TiSnS2Se2, 2D slab, using the HfSnS2Se2 cell parameters | PBEsol | density of states N(E) averaged over approximately EF ± 0.2 eV: 0.196 states/eV per atom
Ni3Sn2Sb2 (C2/m), +1% biaxial strain in the (001) plane | PET-OMat-S (machine-learned potential) | strain energy per atom: 1.415 meV atom⁻¹ | mean in-plane stress (negative in compression): 1.238 GPa
MgMnGeO5 (C2/c) | PBE+U | average volume per atom: 11.0 Å^3/atom
MoReS2Te2 (P-6m2) | LDA | density of states N(E) averaged over approximately EF ± 0.2 eV: 0.417 states/eV per atom
MoSSe (P-6m2), +1.5% isotropic strain within the (0001) plane | GFN1-xTB (tight binding) (remark: doubtful: it relaxed to a cell whose proportions differ from the given one's by over 8%; without LO-TO splitting) | highest optical phonon frequency at Γ: 381 1/cm; vs lab value: MoSSe (Janus 2H-type monolayer, P3m1): highest zone-centre phonon 444 cm⁻¹ (monolayer, 10 K, Raman)
Mg4CdNiO6 (P2/m) | PET-OMat-S (machine-learned potential) (remark: without LO-TO splitting) | highest optical phonon frequency at Γ: 604 1/cm
Cu5Zn (P-3m1), +2.4% isotropic strain within the (11-20) plane | PBE | density of states N(E) averaged over approximately EF ± 0.2 eV: 0.293 states/eV per atom
Ga5AlSb6 (P3m1), 6 GPa | r2SCAN | average volume per atom: 26.5 Å^3/atom
hexagonal BaTiO3 (P63/mmc), +2% uniaxial strain along [0001] | r2SCAN | computed energy gap: 2.25 eV; vs lab value: BaTiO3 (P4mm): band gap 3.3 eV (n-type)
CeP (Fm-3m) | PBE+D3 | magnetic moment per atom: 0.23 μB per atom
Cd3SSeTe (Cc) | r2SCAN+rVV10 (remark: doubtful: it includes the strain energy of another functional's geometry) | formation energy from the elements: -0.66 eV atom⁻¹
Tl2As2SnS6 (P-3) | PBEsol (remark: doubtful) | one-third of the trace of the high-frequency dielectric tensor: 9.196 | polarization-averaged long-wavelength refractive index: 3.032
SnSi5C4Ge2 (P3m1), uniaxial strain ε = -1.2% along [1-100] | PBE | unit-cell parameter a: 3.382 Å | length of lattice vector c: 17.46 Å | density: 4.313 g/cc | mean nearest-neighbour distance: 1.989 Å | shortest bond length from Sn to its first coordination sphere: 2.128 Å | maximum distance from Sn to its first-shell neighbors: 2.131 Å
Cu2NiSnS4 (CNTS) (I-4), -0.75% isotropic strain within the (001) plane | PBEsol | average volume per atom: 18.3 Å^3/atom
Ag (Im-3m) | SevenNet-0 (machine-learned potential) | energy relative to hcp: 28.62 meV atom⁻¹
Hf2Nb2Mo2C5 (Cm), -1.6% biaxial strain in the (001) plane | PBEsol | density of states N(E) averaged over approximately EF ± 0.4 eV: 0.346 states/eV per atom | strain energy per atom: 9.863 meV atom⁻¹ | mean in-plane stress (negative in compression): -8.274 GPa
Mn2Fe3Ni7 (Fmmm), +0.5% isotropic strain within the (001) plane | MACE-MPA-0 (machine-learned potential) | average volume per atom: 11.5 Å^3/atom
SrRuO3 (monostrontium ruthenate) (Imma) | PBEsol | density of states N(E) averaged over approximately EF ± 0.2 eV: 0.496 states/eV per atom | near-EF spin polarization: -21.65 % | largest atomic spin magnetic moment: 0.942 μ_B; vs lab value: SrRuO3 (perovskite, Pnma): ordered moment 1.4 μB (for Ru, neutron diffraction)
rock-salt rubidium bromide (Fm-3m), under biaxial strain of +3% in the (110) plane, other dimensions fixed | PBEsol | static εr: 6.0; vs lab value: unstrained RbBr (Fm-3m): static permittivity 5 (at 2 MHz)
ordered Cd0.4Zn0.6S (R3m) | PBEsol | effective mass of electrons: 0.15 mₑ
Bi2TiAlO6 (P4/mmm) | LDA (remark: doubtful: it includes the strain energy of another functional's geometry) | formation energy from the elements: -2.31 eV atom⁻¹
Mg4Te3Se (P-43m) | revTPSS | formation energy from the elements: -1.00 eV atom⁻¹
ordered Sn0.1Si0.4Ge0.5 (Cm) | PBEsol | unit-cell parameter a: 13.26 Å | lattice parameter b: 4.005 Å | length of lattice vector c: 9.800 Å | density: 4.355 g/cc | mean nearest-neighbour distance: 2.422 Å | lattice parameter β (conventional cell): 119.4 deg
NaBrF (I4/mmm) | PBEsol (remark: doubtful) | static εr: 9.7